DFT results

a SrCuZn₃(100) slab in Cmcm (t_film = 12.0 Å) was studied in r2SCAN meta-GGA, where its WF equals 3.54 eV.

A substitutional cobalt impurity at the nickel site (CoNi) in RhNi₂Zn₃ in P4/mmm (1 in every 8 substituted) was studied in DFT (PBEsol), where its energy of substitution equals 0.55 eV.

A (101̄0)-cut slab of Zr₆VGa₂ (approximately 13 Å thick, indexed in the unit cell of the ordered structure) was studied in DFT (PBEsol), where its WF equals 3.64 eV.

Within r²SCAN+D3(BJ)-ATM, Ba₅SrS₆ in C2/m is found to have a hole conductivity effective mass (directional harmonic mean) of 0.613 m_e.

Sc5Sn3 in P63/mcm was studied in r2SCAN meta-GGA, where its lattice constant a equals 8.424 angstrom and its c lattice constant equals 6.095 angstrom. As measured, it has a = 8.35, c = 6.055 Å (diffraction).

Within OFR2, Zr₆CoSi₂ in P31m is found to have an electronic density of states near the Fermi level (within about 0.4 eV) of 1.038 states/eV per atom.

Within OFR2, Zn substituting for Au in hcp Au in P63/mmc (1 in 36) is found to have an electronic density of states near the Fermi level (within about 0.4 eV) of 0.312 states/eV per atom.

Within HISS, the (001) surface of In2GaAlSe6 in C2/c (7.9 Å film) is found to have an E_vac − E_VBM of 6.61 eV.

A neutral Y vacancy (site 1 of 2) in Y3Sc2In3N8 in C2/m (32-atom cell) was studied in DFT (PBEsol) (remark: doubtful: the moment doesn't fit the electron count, so bands are partly filled on this k-mesh), where its M_tot per cell equals 0.788 μB and its maximum local spin moment equals 0.275 μB.

Within r2SCAN meta-GGA, a neutral zirconium-on-antimony antisite defect (ZrSb) in Zr₆GeSb₂ in P31m (27-atom cell, μi = μi(pure element)) is found to have a ΔEf of 3.96 eV.

Al₃PAsSb in C222 was studied in DFT-LDA (remark: doubtful: it includes the strain energy of another functional's geometry), where its heat of formation equals -0.40 eV/atom.

Within r2SCAN meta-GGA, a neutral Ca vacancy in CaCuZnAl in R3m (32-atom cell) is found to have an electronic density of states near the Fermi level (within about 0.4 eV) of 0.368 states/eV per atom.